Calculated properties

lanthanum stannate (Fd-3m), point defect Pr_La, substituted fraction x = 1/8 / r²SCAN (remark: doubtful: the cell isn't fully relaxed) / theoretical maximum gap around the Fermi energy: 2.127 eV / theoretical energy gap between occupied and unoccupied states: 0.690 eV [experiment: undoped La2Sn2O7 (pyrochlore, Fd-3m): band gap 4.5 eV]
francium astatide (Pm-3m) / PBEsol / theoretical maximum gap around the Fermi energy: 2.524 eV / theoretical energy gap between occupied and unoccupied states: 2.524 eV
Au2BrI, point defect Cl_I in a sheet, substituted fraction x = 1/9 / HSE06 / theoretical maximum gap around the Fermi energy: 2.987 eV / theoretical energy gap between occupied and unoccupied states: 2.987 eV
mercuric telluride (F-43m), point defect As_Hg, substituted fraction x = 1/16 / HSE06 / theoretical maximum gap around the Fermi energy: 0.588 eV / theoretical energy gap between occupied and unoccupied states: 0.000 eV [experiment: undoped HgTe (F-43m): band gap 0 eV (a semimetal, at an unstated temperature)]
Al3GaIn4Sb8 (P1) / HSE06 / theoretical maximum gap around the Fermi energy: 1.007 eV / theoretical energy gap between occupied and unoccupied states: 1.007 eV
CdSr2AsSb (Cmc2_1), point defect Se_Sb, substituted fraction x = 1/6 / HSE06 / theoretical maximum gap around the Fermi energy: 0.955 eV / theoretical energy gap between occupied and unoccupied states: 0.000 eV
Ag2In2SSe3 (C2), Cd substituting for In, 1 in 8 / vdW-DF / theoretical maximum gap around the Fermi energy: 0.325 eV / theoretical energy gap between occupied and unoccupied states: 0.000 eV
Al4Ga3P6As (R3m), point defect Ga_Al⁰ (site 3 of 4), 56-atom simulation cell / HSE06 / theoretical maximum gap around the Fermi energy: 1.846 eV / theoretical energy gap between occupied and unoccupied states: 1.846 eV
orthorhombic zinc germanium nitride, point defect Si_N (site 1 of 2), substituted fraction x = 1/16 / HSE06 / theoretical maximum gap around the Fermi energy: 1.287 eV / theoretical energy gap between occupied and unoccupied states: 1.287 eV / net spin magnetisation per cell: 1 Bohr magnetons / highest spin magnetic moment among all atomic sites: 0.256 Bohr magnetons [experiment: ZnGeN2 (Pna21): band gap 3.4 eV (vapor-liquid-solid grown, photoluminescence)]
Cd4MgSeTe4 (Cm), point defect Kr_i⁰, 30-atom simulation cell / HSE06@PBE / theoretical maximum gap around the Fermi energy: 1.535 eV / theoretical energy gap between occupied and unoccupied states: 1.535 eV
CdFrCl3 (Pm-3m), point defect V_Cd⁰, 40-atom simulation cell / r²SCAN+D3(BJ) (remark: doubtful: the moment doesn't fit the electron count, so bands are partly filled on this k-mesh) / theoretical maximum gap around the Fermi energy: 3.063 eV / theoretical energy gap between occupied and unoccupied states: 0.000 eV
Al2GaIn4N7 (Cm) / DD-RSH-CAM / theoretical maximum gap around the Fermi energy: 1.889 eV / theoretical energy gap between occupied and unoccupied states: 1.889 eV
Al4GaP4As (Cm), point defect Ga_i⁰, 30-atom simulation cell / r²SCAN / theoretical maximum gap around the Fermi energy: 1.254 eV / theoretical energy gap between occupied and unoccupied states: 0.000 eV
AgP3O8 (C2/m), Cu substituting for Ag, 1 in 4 / sX-LDA / theoretical maximum gap around the Fermi energy: 4.459 eV / theoretical energy gap between occupied and unoccupied states: 4.459 eV
pentafluorophenylsilver (Cmcm), point defect B_C (site 1 of 4), 4.17% B doping / rVV10 / theoretical maximum gap around the Fermi energy: 2.139 eV / theoretical energy gap between occupied and unoccupied states: 0.239 eV
AuRb2Cl (R-3m) / HSE06 / theoretical maximum gap around the Fermi energy: 3.138 eV / theoretical energy gap between occupied and unoccupied states: 3.138 eV
ZnHg2Mg3Te6 (P3m1), point defect As_Te (next to 4 Hg), substituted fraction x = 1/18 / MGGAC (remark: doubtful: the moment doesn't fit the electron count, so bands are partly filled on this k-mesh) / theoretical maximum gap around the Fermi energy: 1.237 eV / theoretical energy gap between occupied and unoccupied states: 0.000 eV
Ga3PAsSb (Pmn2_1) / HSE06 / theoretical maximum gap around the Fermi energy: 0.910 eV / theoretical energy gap between occupied and unoccupied states: 0.910 eV
perovskite strontium hafnium sulfide / HSE06 / theoretical maximum gap around the Fermi energy: 2.302 eV / theoretical energy gap between occupied and unoccupied states: 2.302 eV
Mo2W2S5Te3 (Pm), point defect I_Te (site 1 of 3), substituted fraction x = 1/6 / HSE06+D3(BJ) / theoretical maximum gap around the Fermi energy: 0.848 eV / theoretical energy gap between occupied and unoccupied states: 0.000 eV
In3Al3As4Sb2 (Cm), neutral O interstitial, 36-atom cell / AK13 / theoretical maximum gap around the Fermi energy: 0.867 eV / theoretical energy gap between occupied and unoccupied states: 0.867 eV
Rb2AgPS4 (P-1), neutral S vacancy (site 2 of 4), 32-atom cell / r²SCAN+SOC / theoretical maximum gap around the Fermi energy: 2.567 eV / theoretical energy gap between occupied and unoccupied states: 2.567 eV [experiment: undoped Rb2AgPS4 (P-1): band gap 2.6 eV (298 K, diffuse reflectance)]
Ca2SnO4 (Pbam), V substituting for Ca, 1 in 8 / HSE06 / theoretical maximum gap around the Fermi energy: 2.590 eV / theoretical energy gap between occupied and unoccupied states: 1.615 eV / net spin magnetisation per cell: 3 Bohr magnetons / highest spin magnetic moment among all atomic sites: 2.421 Bohr magnetons [experiment: undoped Ca2SnO4 (Pbam): band gap 5.05 eV]
Cs3TeO4F (P-43m), point defect V_Te⁰, 36-atom simulation cell / HSE06 / theoretical maximum gap around the Fermi energy: 3.151 eV / theoretical energy gap between occupied and unoccupied states: 3.151 eV / net spin magnetisation per cell: 6 Bohr magnetons / highest spin magnetic moment among all atomic sites: 1.438 Bohr magnetons
hafnium tungstate (P-3m1), point defect Mo_W, substituted fraction x = 1/6 / DD-r²SCANH / theoretical maximum gap around the Fermi energy: 6.617 eV / theoretical energy gap between occupied and unoccupied states: 6.617 eV
TiSi2C3 (Cm), neutral C interstitial, 48-atom cell / PBEsol / theoretical maximum gap around the Fermi energy: 0.833 eV / theoretical energy gap between occupied and unoccupied states: 0.833 eV
LaF3 (P-3c1), Se substituting for F (next to 8 F and 4 La), 1 in 18 / r²SCAN+rVV10 / theoretical maximum gap around the Fermi energy: 2.646 eV / theoretical energy gap between occupied and unoccupied states: 1.306 eV [experiment: undoped LaF3 (P-3c1): band gap 9.7 eV]
scandium vanadate (C2/c), point defect Ag_V, substituted fraction x = 1/4 / LDA (remark: doubtful) / theoretical maximum gap around the Fermi energy: 0.891 eV [experiment: undoped ScVO4 (I41/amd): optical gap 3.49 eV (77 K, lowest band of the luminescence excitation spectrum)]
6H hexagonal perovskite Ta2SrBa3O9, point defect V_Ta⁰, 30-atom simulation cell / HSEsol (remark: doubtful: the cell, or its vacuum, may be too small for this result) / theoretical maximum gap around the Fermi energy: 2.599 eV / theoretical energy gap between occupied and unoccupied states: 1.059 eV / net spin magnetisation per cell: 1 Bohr magnetons / highest spin magnetic moment among all atomic sites: 0.295 Bohr magnetons
K2FrAs (Fm-3m), point defect Se_As, substituted fraction x = 1/8 / HSE06 / theoretical maximum gap around the Fermi energy: 0.820 eV / theoretical energy gap between occupied and unoccupied states: 0.000 eV
KAs4O6Br (P6/mmm), neutral K interstitial, 36-atom cell / HSE06 (remark: doubtful: a missing or small moment may come from starting with too little spin, or none) / theoretical maximum gap around the Fermi energy: 3.546 eV / theoretical energy gap between occupied and unoccupied states: 0.000 eV
GaAg2ScS4 (I-4) / HSE06 / theoretical maximum gap around the Fermi energy: 2.987 eV / theoretical energy gap between occupied and unoccupied states: 2.987 eV